Simulation summary

[DFT (PBEsol)] L10 NiPd: elastic modulus C12 = 127.1 GPa, elastic modulus C13 = 182.6 GPa, elastic modulus C33 = 259.4 GPa, elastic modulus C44 = 122.0 GPa, highest spin moment of any atom = 0.745 μ_B, Poisson's ratio (Voigt–Reuss–Hill average) = 0.328
[PET-OMat-S (machine-learned potential)] Zn6S2Se3Te (space group Cm, #8), -2.4% uniaxial strain along [010]: strain-induced change in total energy = 3.279 meV per atom, axial stress under uniaxial loading (tensile positive) = -1.908 GPa
[PBE+D3(BJ)] simple cubic As: electronic density of states near the Fermi level (within about 0.4 eV) = 0.417 states/eV per atom
[DFT (PBEsol)] LiNaH2 (space group P4/mmm, #123), +1% biaxial strain in the (001) plane: calculated electronic band gap = 3.46 eV
[DFT (LDA)] ZnSiN2 (space group R3m, #160): calculated lowest direct bandgap = 1.048 eV
[DFT (PBEsol)] Cd3SeTe2 (space group I-4m2, #119), -3.6% uniaxial strain along [100]: c-axis length = 19.45 Å, mass density = 5.852 g/cm3, avg. NN distance rNN = 2.722 Å, minimum distance from Cd to its nearest neighbors = 2.653 Å, d_max from Cd to its first coordination shell = 2.792 Å, average transverse strain = 1.245 %
[DFT (r2SCAN)] GaZn4Ni5 (space group P4/m, #83), -1.2% uniaxial strain along [001]: mean atomic volume = 11.6 Å³ per atom
[DFT (LDA)] VSn2 (space group Fddd): electronic density of states near the Fermi level (within about 0.4 eV) = 0.688 states/eV per atom
[PET-OMat-S (machine-learned potential)] SnGaCuAg5 (space group Pmm2, #25): formation enthalpy = 0.01 eV/atom
[PET-MAD-S 1.6+D3(BJ) (machine-learned potential)] PtS2 (space group P-3m1) (remark: doubtful: it relaxed to a cell whose proportions differ from the given one's by over 8%): mean atomic volume = 18.5 Å³ per atom; vs observed: volume 18.26 Å³/atom (diffraction)
[DFT (r2SCAN)] VTi2NbO8 (space group Cm, #8): formation enthalpy = -3.10 eV/atom
[MACE-MPA-0 (machine-learned potential)] NbRuPb2O6 (space group P4/mmm, #123): mean atomic volume = 13.5 Å³ per atom
[MACE-MPA-0+D3(BJ) (machine-learned potential)] Zr2SiGeO8 (space group I-4, #82): mean atomic volume = 10.4 Å³ per atom
[DFT (PBEsol)] β-FeB (space group Pnma, #62), -2.25% biaxial strain in the (001) plane, other dimensions held: electronic density of states near the Fermi level (within about 0.2 eV) = 0.762 states/eV per atom, spin polarisation of the electronic states near the Fermi level = -75.63 %, highest spin moment of any atom = 1.188 μ_B; vs observed: unstrained FeB (Pnma): ordered moment 1.1 μB (for Fe, 4 K, magnetisation)
[DFT (r2SCAN)] SiGe3O8 (space group C2, #5), +1% uniaxial strain along [010]: calculated lowest direct bandgap = 4.467 eV
[PET-MAD-S 1.6 (machine-learned potential)] AgInCuSn (space group Pm): mean atomic volume = 20.2 Å³ per atom
[DFT (LDA)] MgGe2O4 (space group Imma, #74): mass density = 4.937 g/cm3, avg. NN distance rNN = 1.915 Å, lattice parameter a = 5.622 Å, length of lattice vector b = 6.859 Å, c-axis length = 8.148 Å, average distance from the Ge site to the atoms in its nearest-neighbour shell = 1.996 Å
[DFT (PBEsol)] GaAlNP (space group P3m1), +3% uniaxial strain along [0001]: lattice parameter a = 3.437 Å, c-axis length = 5.982 Å, mass density = 3.844 g/cm3, avg. NN distance rNN = 2.075 Å, minimum distance from Al to its nearest neighbors = 2.043 Å, d_max from Al to its first coordination shell = 2.043 Å
[AM05] chalcopyrite-type ZnGeP2: harmonic mean of the directional hole effective masses = 0.192 m_0; vs observed: hole mass 0.5 m_e (chalcopyrite)
[SevenNet-0 (machine-learned potential)] NaAg2Br2I (space group P3m1): mean atomic volume = 27.6 Å³ per atom
[DFT (PBEsol)] WZrBi2O8 (space group C2, #5): harmonic mean of the directional hole effective masses = 0.681 m_0
[DFT (PBEsol)] NbTaP2 (space group Pmm2, #25), +0.8% uniaxial strain along [010]: electronic density of states near the Fermi level (within about 0.2 eV) = 0.184 states/eV per atom
[DFT (LDA)] Tl2TeCl6 (space group Fm-3m, #225): mean atomic volume = 25.7 Å³ per atom; vs observed: volume 28.68 Å³/atom (diffraction)
[LDA (VWN)] bcc Fe: electronic density of states near the Fermi level (within about 0.2 eV) = 0.998 states/eV per atom, ⟨vF⟩ = 3.963 10⁵ m/s, spin polarisation of the electronic states near the Fermi level = 44.64 %, highest spin moment of any atom = 2.188 μ_B; vs observed: ordered moment 2.18 μB (for Fe, spin moment, 3d plus 4s, neutron diffraction)
[DFT (PBE)] Pt2Ni2GeSi3 (space group Pm): electronic density of states near the Fermi level (within about 0.2 eV) = 0.341 states/eV per atom
[r²SCAN+rVV10] WVO5 (space group I4mm, #107), at 20 GPa: mean atomic volume = 14.1 Å³ per atom
[DFT (PBE)] Mn12LaB6 (space group R-3m, #166): formation enthalpy = -0.24 eV/atom
[DFT (LDA)] B1 ZrN: bulk elastic modulus = 286 GPa; vs observed: bulk modulus 248 GPa
[DFT (PBE)] Ca2SbNbO6 (space group P4/mmm, #123): formation enthalpy = -2.25 eV/atom
[PET-OMAD-S (machine-learned potential)] YLuGaN3 (space group P3m1): bulk elastic modulus = 179 GPa
[DFT (PBE)] In6PAs4Sb (space group R3, #146), -0.5% uniaxial strain along [1-100]: strain-induced change in total energy = 0.152 meV per atom, axial stress under uniaxial loading (tensile positive) = -0.299 GPa
[PBE+U] RbZnMnF6 (space group Imma): lattice parameter a = 7.242 Å, length of lattice vector b = 7.793 Å, c-axis length = 10.32 Å